- InGa4BP6 in #8: HSE06 energy of formation -0.30 eV per atom
- Ti2CN in #2, silicon incorporated on the carbon sublattice (site 1 of 2), on 1 of 6 sublattice sites: HSE12s density of states within about 0.4 eV of the Fermi level 0.258 states/eV per atom
- LiCrBr4 in #10, 2D sheet, 3L: vdW-DF-C09 mean electron mass 0.96 electron masses
- AuSn in #62: PET-OMAD-S (machine-learned potential) volume 21.4 Å³ per atom [observed: AuSn (P63/mmc): volume = 22.35 Å³/atom (diffraction)]
- Sr5Cu3 in #69, neutral strontium vacancy (4-fold site), copper-rich, 32 atoms/cell: PBEsol (remark: doubtful: it relaxed to a cell whose proportions differ from the given one's by over 8%) defect formation energy 0.60 eV
- Nb2TaMo6 in #12: HSE06 calculated band gap 0.00 eV
- Ta3Sn in #123, neutral tantalum vacancy (site 1 of 2), 32-site supercell: HSE06 density of states within about 0.4 eV of the Fermi level 0.566 states/eV per atom
- Ti2GaSn3 in #6: PBEsol density of states within about 0.4 eV of the Fermi level 0.452 states/eV per atom